formula & space group & case & expt. & method & remark & result \\
\hline
cadmium mercury telluride (Cd$_{2}$HgTe$_{3}$) & P$\bar{4}$m2 & - & - & HSE06 & - & theoretical widest gap near the Fermi level 0.901 eV; theoretical gap between filled and empty levels 0.901 eV \\
Ca$_{2}$AgO$_{6}$I & R3 & neutral interstitial Li, supercell size: 30 atoms & - & PBEsol & - & theoretical widest gap near the Fermi level 1.401 eV; theoretical gap between filled and empty levels 0.000 eV \\
magnesium zinc gallium oxide (MgZnGa$_{4}$O$_{8}$) & R3m & substitutional Cd impurity at the Ga site (4-fold site), on 1 of 16 sublattice sites & undoped Zn0.5Mg0.5Ga2O4 (alloy, spinel, Fd-3m): optical gap 4.75 eV (single crystal, pseudo-direct, optical absorption) & HISS & - & theoretical widest gap near the Fermi level 5.006 eV; theoretical gap between filled and empty levels 0.000 eV; net spin moment of the cell 1 μB; largest spin moment on one atom 0.108 μB \\
cesium scandium mercury fluoride (CsScHgF$_{6}$) & P312 & neutral native Cs interstitial, supercell size: 27 atoms & - & r²SCAN & doubtful & theoretical widest gap near the Fermi level 2.138 eV; theoretical gap between filled and empty levels 0.628 eV \\
AgC2O2 & P21/c & P substituting for C (site 2 of 2), 12.5% P & - & mBEEF & - & theoretical widest gap near the Fermi level 0.211 eV; theoretical gap between filled and empty levels 0.000 eV \\
Cd$_{3}$Zn$_{5}$S$_{4}$Se$_{4}$ & P3m1 & neutral native Zn interstitial, supercell size: 48 atoms & - & PBEsol0 & doubtful & theoretical widest gap near the Fermi level 1.422 eV \\
Zn$_{11}$CdS$_{2}$Se$_{10}$ & P1 & middle dopant pair & - & HISS & - & theoretical widest gap near the Fermi level 2.826 eV; theoretical gap between filled and empty levels 2.826 eV \\
Sr$_{2}$OBr$_{2}$ & Ibam & substitutional N impurity at the O site, on 1 of 6 sublattice sites & - & r²SCAN & - & theoretical widest gap near the Fermi level 1.454 eV; theoretical gap between filled and empty levels 1.194 eV \\
chalcopyrite CuAlTe$_{2}$ & - & substitutional Hf impurity at the Al site, doped with 25% hafnium & undoped CuAlTe2 (I-42d): band gap 2.06 eV & HSE06 & - & theoretical widest gap near the Fermi level 0.838 eV; theoretical gap between filled and empty levels 0.525 eV; net spin moment of the cell 1 μB; largest spin moment on one atom 0.569 μB \\
GaAlTeS & P3m1 & substitutional Sb impurity at the Te site, on 1 of 9 sublattice sites & - & BEEF-vdW & doubtful: the moment doesn't fit the electron count, so bands are partly filled on this k-mesh & theoretical widest gap near the Fermi level 0.535 eV; theoretical gap between filled and empty levels 0.000 eV \\
Ga2Al2PAs3 & Cm & - & - & DD-RSH-CAM & - & theoretical widest gap near the Fermi level 2.076 eV; theoretical gap between filled and empty levels 2.076 eV \\
BaPtAs2O8 & P-3 & Sb substituting for As, 1 in 6 & - & DD-r2SCANH & - & theoretical widest gap near the Fermi level 4.846 eV; theoretical gap between filled and empty levels 4.846 eV \\
Sn3PtS7Se & Cm & In substituting for Sn (next to 6 S), 1 in 6 & - & HSE06 & doubtful: the moment doesn't fit the electron count, so bands are partly filled on this k-mesh & theoretical widest gap near the Fermi level 1.271 eV; theoretical gap between filled and empty levels 0.000 eV; net spin moment of the cell 0.750 μB; largest spin moment on one atom 0.150 μB \\
WCl$_{3}$Br & C2/m & substitutional I impurity at the Cl site (2-fold site), doped with 16.7% iodine & - & HSE06+D3(BJ) & - & theoretical widest gap near the Fermi level 0.939 eV; theoretical gap between filled and empty levels 0.876 eV \\
chalcopyrite AgInTe$_{2}$ & - & substitutional Be impurity at the In site, on 1 of 8 sublattice sites & undoped AgInTe2 (chalcopyrite, I-42d): band gap 0.95 eV (thermal gap at 0 K) & HSE06 & - & theoretical widest gap near the Fermi level 1.116 eV; theoretical gap between filled and empty levels 0.000 eV \\
cadmium mercury zinc sulfide (CdHgZn$_{2}$S$_{4}$) & I$\bar{4}$ & neutral vacancy on the Hg sublattice, supercell size: 32 atoms & - & r²SCAN & doubtful: the moment doesn't fit the electron count, so bands are partly filled on this k-mesh & theoretical widest gap near the Fermi level 1.417 eV; theoretical gap between filled and empty levels 0.000 eV \\